Task: estimate the r2SCAN result for TlFeSi2O6 [C222, No. 21].
Answer: maximum atom-resolved spin moment 4.060 Bohr magnetons

Q: What does revPBE give for La2RhCuSb4 [P-4m2]?
A: The atomic volume is 26.4 Å³ per atom.

Q: What does r2SCAN give for gallium lutetium aluminum oxide (Ga2LuAlO6) [R3, No. 146] ([0001] axis strained uniaxially by -1%)?
A: The electron effective mass is 0.32 mₑ.

Task: estimate the rev-vdW-DF2 result for CdGePCl [P3m1, No. 156].
Answer: atomic volume 22.1 Å³ per atom

Q: What does MACE-MPA-0 (machine-learned potential) give for LiNbO3-type magnesium metasilicate (remark: without LO-TO splitting)?
A: The highest Γ-point phonon frequency is 823 cm^-1.
Measurements on MgSiO3 (R-3) find a highest zone-centre phonon of 802 cm⁻¹ (powder, 293 K, Raman spectroscopy).

Q: What does PBE+rVV10L give for PdNi3Ge2Si2 [Pm, No. 6] (+2.4% biaxial strain parallel to (100)) (remark: doubtful)?
A: The total energy per atom referenced to zero strain is 10.59 meV atom⁻¹.

Task: estimate the PET-OMAD-S (machine-learned potential) result for NiAs-type MoN [P63/mmc] (-4.5% uniaxial strain along [1-100], other dimensions held).
Answer: lowest zone-center optical phonon frequency (negative if imaginary) 184.3 cm^-1

Q: What does PBE+U give for cesium rubidium nickel fluoride (Cs2RbNi3F9) [P6_3/mmc, No. 194]?
A: The maximum atom-resolved spin moment is 1.830 Bohr magnetons.

Q: What does optB88-vdW give for ordered Sn0.125Si0.875 [P-43m, No. 215] (+0.5% biaxial strain parallel to (001))?
A: The atomic volume is 22.3 Å³ per atom.

Q: What does SCAN give for hafnium tin selenide (HfSnSe4) [P4/mmm, No. 123] (under 4 GPa pressure)?
A: The calculated band gap Eg is 0.00 eV.

Q: What does PBEsol give for InAl2Sb3 [I-4m2]?
A: The bulk elastic modulus is 50 GPa.

Q: What does SCAN give for ordered PbZr0.5Ti0.5O3 [Pmm2, No. 25] (remark: doubtful)?
A: The electron effective mass is 1.13 mₑ.

Task: estimate the WC result for intermetallic MnFe2Ga [I4/mmm, No. 139] (+2.25% biaxial strain parallel to (001)).
Answer: near-Fermi-level density of states (DOS, window half-width ≈ 0.4 eV) 0.875 states/eV per atom and maximum atom-resolved spin moment 2.250 Bohr magnetons

Q: What does LDA give for nickel zinc indium antimonide (NiZnInSb) [P3m1, No. 156] (remark: doubtful: it includes the strain energy of another functional's geometry)?
A: The E_f is -0.13 eV atom⁻¹.

Task: estimate the LDA result for dicobalt boride (Co2B) [I4/mcm, No. 140] (same cell size and shape as Mo2B).
Answer: near-Fermi-level density of states (DOS, window half-width ≈ 0.2 eV) 1.257 states/eV per atom, spin polarization near the Fermi level -71.13 % and maximum atom-resolved spin moment 1.367 Bohr magnetons
Measurements on unstrained Co2B (tetragonal CuAl2-type, I4/mcm) find an ordered moment of 0.8 μB (for Co).

Task: estimate the PBE+rVV10L result for Zr3GeO8 [C2/m, No. 12].
Answer: calculated lowest direct bandgap 2.171 eV

Task: estimate the LDA result for potassium cadmium phosphide (K4CdP2) [R-3m, No. 166] ([0001] axis strained uniaxially by +2%).
Answer: avg. transverse strain εT -0.398 %

Task: estimate the LDA result for Ruddlesden-Popper Ba3Zr2S7 [I4/mmm, No. 139] (remark: doubtful: it includes the strain energy of another functional's geometry).
Answer: E_f -2.04 eV atom⁻¹

Q: What does PBEsol give for AlB2-type hafnium diboride?
A: The mass density is 11.38 g cm⁻³, the ⟨dNN⟩ is 2.035 angstrom, the cell length a is 3.127 angstrom, the c-axis lattice parameter is 3.448 angstrom and the average distance from the Hf site to its 12 nearest neighbors is 2.496 angstrom.
Measurements on HfB2 (P6/mmm) find a density of 11.2 g/cm³ (hexagonal, theoretical density) and a = 3.141, c = 3.47 Å (ZrB2 type, hexagonal, X-ray diffraction).

Task: estimate the PBEsol result for CsCl-type LiAg.
Answer: cell length a 3.109 angstrom, mass density 6.342 g cm⁻³, ⟨dNN⟩ 2.693 angstrom, shortest Ag–neighbor distance in the first coordination shell 2.693 angstrom and first-shell Ag bond distance (max.) 2.693 angstrom
Measurements on it find a = 3.174 Å (cubic) and a density of 5.99 g/cm³ (CsCl type).

Task: estimate the PBEsol result for Ni2Cu3 [I4/mmm] (+3% uniaxial strain along [110], other dimensions held).
Answer: total energy per atom referenced to zero strain 6.781 meV atom⁻¹ and stress along the uniaxial loading direction (positive for tension) 6.739 GPa

Q: What does PW91 give for BaFCl [P4/nmm, No. 129] (same cell size and shape as PbFCl)?
A: The direction-averaged hole mass mh (harmonic mean) is 1.430 mₑ.

Task: estimate the SevenNet-0 (machine-learned potential) result for ordered Ba0.5Sr0.5ZrTe3 [P-6m2, No. 187] (remark: without LO-TO splitting).
Answer: highest Γ-point phonon frequency 157 cm^-1

Task: estimate the SCAN result for RuB2 [Pmmn] (-1% uniaxial strain along [001]).
Answer: near-Fermi-level density of states (DOS, window half-width ≈ 0.2 eV) 0.196 states/eV per atom

Q: What does HSE06@PBE give for lithium thiophosphate (Li3PS4) [I-42m, No. 121] ([110] axis strained uniaxially by +1%)?
A: The calculated lowest direct bandgap is 4.028 eV.

Task: estimate the revPBE result for intermetallic Li4Au2InSn [R3m, No. 160].
Answer: atomic volume 18.0 Å³ per atom

Task: estimate the PBE result for orthorhombic zinc silicon nitride [Pna2_1, No. 33] (+4.5% [010]/[001] shear strain).
Answer: electron effective mass 0.32 mₑ

Q: What does PBEsol give for manganese gallium nitride (Mn3GaN) [Pm-3m, No. 221] (FM spin arrangement)?
A: The atomic volume is 10.3 Å³ per atom.
Experiment gives Mn3GaN (Pm-3m) a volume of 11.85 Å³/atom (diffraction).

Task: estimate the GFN1-xTB (tight binding) result for beta-titanium (under 2 GPa pressure).
Answer: atomic volume 17.5 Å³ per atom
In the lab, Ti (Im-3m) at ambient pressure shows a volume of 17.68 Å³/atom (298 K, diffraction).

Q: What does MACE-MPA-0 (machine-learned potential) give for LuNi4Sn [F-43m] (+0.5% biaxial strain in the (001) plane)?
A: The atomic volume is 14.3 Å³ per atom.
In the lab, unstrained LuNi4Sn (F-43m) shows a volume of 14.18 Å³/atom (diffraction).

Task: estimate the PBEsol result for Ba2PCl [R-3m, No. 166] ([11-20] axis strained uniaxially by +0.8%).
Answer: lowest zone-center optical phonon frequency (negative if imaginary) 74.15 cm^-1

Task: estimate the optB88-vdW result for hafnium disilicide (HfSi2) [Fm-3m, No. 225] (remark: doubtful: it includes the strain energy of another functional's geometry).
Answer: E_f 0.27 eV atom⁻¹